Calculated properties

When NaAlH4 (I41/a) is measured, the volume is 11.92 Å³/atom (diffraction). Calculations on alpha-sodium tetrahydroaluminate with DFT-PBE yield a cell volume per atom of 11.6 Å³/atom.
In the lab, K2Te (Fm-3m) shows a volume of 45.15 Å³/atom (diffraction). With DFT-PBE, we obtain for dipotassium telluride (K₂Te) (Fm3̄m, #225) a cell volume per atom of 46.5 Å³/atom.
With r2SCAN+rVV10, we obtain for the potassium manganese hydride KMnH₃ (P6₃/mmc, #194) an E_f of -0.20 eV atom⁻¹.
Calculations on CdV₂O₂Cl₄ (P2₁/c, #14) with DFT-HSE06 yield a computed band gap Eg of 3.07 eV.